DFT results

In the lab, undoped TiS3 (P21/m) shows a band gap of 1.0 eV. TPSSh gives Cr_{Ti} in TiS3 in P2_1/m (1/8 substitution) a theoretical widest band gap in the vicinity of the Fermi level of 0.914 eV, a theoretical HOMO-LUMO gap of 0.914 eV, a cell spin magnetic moment of 2 Bohr magnetons and a max. atomic spin moment m_s of 2.416 Bohr magnetons.
DFT-HSE06 gives a neutral H interstitial in SrMnTeO6 in P312 (27-atom cell, from the pure elements) (remark: doubtful: it includes the strain energy of another functional's geometry) a formation energy E_f of 0.5 eV.
DFT-r2SCAN gives the Mo4Rh5Zn (101) surface in P4/mmm (5.4 Å thick film) a density of states N(E) averaged over approximately E_F ± 0.2 eV of 0.863 states/eV per atom.
vdW-DF3-opt1 predicts that Nb2Mo8CuPtAl4 in Cm has a density of states N(E) averaged over approximately E_F ± 0.4 eV of 0.605 states/eV per atom.
DFT-HSE06 predicts that the BaAu2InSn (110) surface in P4/nmm (9.8 Å thick film) has a theoretical bandgap energy of 0.0 eV.
r²SCAN+rVV10 predicts that V_{Sb}^{0} (next to 4 Ga) in InGa4AlSb6 in P2 (vs. pure elements, 24 atoms/cell) (remark: doubtful: it includes the strain energy of another functional's geometry) has a formation energy E_f of 3.0 eV.
DFT-PBEsol predicts that Pd6In2SnSb in Pmm2 has a ΔE_f of -0.4 eV per atom.
TM gives a sheet of In2SSeTe (remark: doubtful) a vacuum work function of 5.1 eV.
DFT (LDA) predicts that Al_{Ge} in Cr3Ge in Pm-3n (1/8 substitution) has a substitution energy of 0.2 eV.
DFT-r2SCAN gives Mg2Zn3S2O3 in P1 a volume per atom of 15 Å3/atom.
revTPSS gives A15 Zr3Au (remark: doubtful: it includes the strain energy of another functional's geometry) a ΔE_f of -0.4 eV per atom.
r²SCAN+SOC predicts that Zn_{Sn}^{0} in BaSrZn2Sn2 in P-3m1 (vs. pure elements, 24 atoms/cell) has a formation energy E_f of 1.5 eV.
DFT-r2SCAN gives Se_{Te} (site 7 of 7) in MgHg6Te7 in Cm (1/21 substitution) a substitution energy of -0.1 eV.
DFT-PBEsol gives Ni6CoPt in P-6m2 a K_0 of 236 GPa.
DFT-PBEsol predicts that Zn_{Si} (6-fold site) in BaSi4O9 in P-6c2 (1/8 substitution) has a cell spin magnetic moment of 1.991 Bohr magnetons and a max. atomic spin moment m_s of 0.221 Bohr magnetons.
SOGGA11 gives Sr2Ca2Pt2Pd in R3m a density of states N(E) averaged over approximately E_F ± 0.4 eV of 0.364 states/eV per atom and an energy relative to the composition-weighted average of Ca4Pt2Pd and Sr4Pt2Pd in their R-3m forms of 21.04 meV/atom.